YPd2Ge2 in I4/mmm, (100) surface, 8.4 Å film by DFT-r2SCAN -> average nearest-neighbour interatomic distance 2.575 Å, slab thickness between the outermost nuclei 6.811 Å, smallest interatomic separation 2.448 Å
Cs2InCl5 in I4mm, Cd substituting for In, 1 in 4 by DFT (LDA) (remark: doubtful) -> total spin magnetic moment of the cell 0.499 μB, highest spin magnetic moment among all atomic sites 0.072 μB
As3Ga6InSb4 in Imm2, neutral missing As atom (site 1 of 3), 28-site supercell by DFT-HSE06 -> computed ε(lowest unoccupied) − ε(highest occupied) 0.000 eV
LaRu2Si2Y in P4mm by DFT-HSE06 -> D(E) averaged from about 0.4 eV below to about 0.4 eV above E_F 0.489 states/eV per atom
CdISb in P2_1/m, nanosheet, 2-layer-thick film by rVV10 -> IP 5.16 eV
CuSiY in P6_3/mmc by r²SCAN+D3(BJ)-ATM -> ΔE_f -0.76 eV per atom
Fe4Ni5Pd4, (100) slab, around 9 Å in thickness, indices relative to the ordered structure's axes, outermost Fe exchanged for Pt by DFT-HSE06 -> net spin moment 1.21 μB per atom
SbPTe3 in C2/m by PET-OMat-S (machine-learned potential) (remark: doubtful: it includes the strain energy of another functional's geometry) -> ΔE_f 0.04 eV per atom
Na3VBr6 in C2, (100) surface, 6.7 Å film by DFT-PBEsol (remark: doubtful: the cells may differ in a second way, such as a distortion that only some of them made, so their differences needn't come from the stated change) -> specific surface energy 0.14 J/m^2
BiLa3Se2 in P-3m1 by SCAN+rVV10 (remark: doubtful: it includes the strain energy of another functional's geometry) -> ΔE_f -1.89 eV per atom
AlAs2Ga (11-20) surface in P-3m1, 11.2 Å thick by r²SCAN+rVV10+SOC (remark: doubtful: it includes the strain energy of another functional's geometry) -> specific surface energy 0.58 J/m^2
C4HfTa3 in I4/mmm, neutral missing C atom (next to 1 Hf and 5 Ta), 32-site supercell by DFT-HSE06 -> D(E) averaged from about 0.4 eV below to about 0.4 eV above E_F 0.255 states/eV per atom
BiSbTe in Pnma, Si atom occupying a Sb lattice site, on 1 of 8 sublattice sites by PET-OMAD-S (machine-learned potential) -> ΔE_sub 0.86 eV
CuGa2Ti6 in P-62m, Hf atom occupying a Ti lattice site (12-fold site), on 1 of 18 sublattice sites by BEEF-vdW -> D(E) averaged from about 0.4 eV below to about 0.4 eV above E_F 1.189 states/eV per atom
Co2NbRu4Ta in Pmm2 by WC -> D(E) averaged from about 0.4 eV below to about 0.4 eV above E_F 1.138 states/eV per atom
MoS2TaTe2, Sc atom occupying a Ta lattice site in a sheet, on 1 of 6 sublattice sites by DFT-r2SCAN (remark: doubtful) -> vacuum work function 4.89 eV
Ru3Si2V (110) surface in P4/mmm, 6.2 Å thick by DFT-PBEsol -> net spin moment 0.00 μB per atom
ZnSnSb2 in I-42d by GAM -> C44 26.92 GPa, Poisson's ratio (Hill) 0.231, longitudinal sound speed in the polycrystalline material 3.463 km s⁻¹, transverse sound velocity v_t of the polycrystalline aggregate 2.047 km s⁻¹, Debye temperature from elastic wave velocities 207.1 K [experimental value: longitudinal speed of sound = 4.03 km/s (corrected for porosity, at room temperature, by ultrasonic pulse echo, on a sintered polycrystal of 85% density), transverse speed of sound = 2.3 km/s (corrected for porosity, at room temperature, by ultrasonic pulse echo, on a sintered polycrystal of 85% density), Debye temperature = 243 K (polycrystal, from elastic constants, from pulse-echo speeds of sound extrapolated to zero porosity)]
V4AgAuS8 in Cm by DFT-PBEsol -> D(E) averaged from about 0.4 eV below to about 0.4 eV above E_F 0.584 states/eV per atom, energy relative to the composition-weighted average of V2AuS4 and V2AgS4 in their Imm2 forms -1.901 meV atom⁻¹
CdTiTeO6 in P312 by OFR2 (remark: doubtful: it includes the strain energy of another functional's geometry) -> ΔE_f -1.81 eV per atom
BC3Sc3, (110) slab, ≈12-Å-thick layer, indices in the ordered crystal's lattice basis by DFT-PBEsol -> unit-cell edge length a 4.667 Å, lattice constant b 7.688 Å, average nearest-neighbour interatomic distance 1.879 Å, distance between the outermost atomic planes 9.492 Å
Cs2O6PdTe in P-3m1, neutral Kr at an interstitial site, 30 atoms per supercell, pure elements as reference by DFT-r2SCAN -> defect formation energy 2.21 eV
BCCoZr (100) surface in P4/nmm, 8.4 Å thick by DFT-PBEsol -> D(E) averaged from about 0.2 eV below to about 0.2 eV above E_F 0.526 states/eV per atom
YSi3 in I4/mmm by AM05 -> D(E) averaged from about 0.4 eV below to about 0.4 eV above E_F 0.363 states/eV per atom
O6ThTiZr (010) surface in Cm, 7.8 Å thick by mBEEF (remark: doubtful: it includes the strain energy of another functional's geometry) -> specific surface energy 0.92 J/m^2
GaIn8Sn6 in R-3 by DFT-r2SCAN (remark: doubtful: it relaxed to a cell whose proportions differ from the given one's by over 8%; without LO-TO splitting) -> top zone-centre optical mode 148 cm-1
As2Ge2KNa (11-20) surface in P3m1, 5.7 Å thick by HSE03 -> computed E_gap 1.17 eV
As2BaRuTa in I-4m2, Sb atom occupying an As lattice site, on 1 of 10 sublattice sites by r²SCAN+SOC -> D(E) averaged from about 0.4 eV below to about 0.4 eV above E_F 0.486 states/eV per atom
Cu3Ti5 in P4/mmm, neutral missing Ti atom (site 3 of 3), Cu-rich environment, 32 atoms per supercell by PET-OMat-S (machine-learned potential) -> defect formation energy 2.54 eV
AgPd2W in P4/mmm by v2-sregTM -> D(E) averaged from about 0.4 eV below to about 0.4 eV above E_F 0.548 states/eV per atom
Al4Mo (100) surface in I4/m, 9.8 Å thick by DFT (LDA) -> vacuum work function 4.71 eV
RuTa3 in Fm-3m by DFT-r2SCAN -> D(E) averaged from about 0.4 eV below to about 0.4 eV above E_F 0.625 states/eV per atom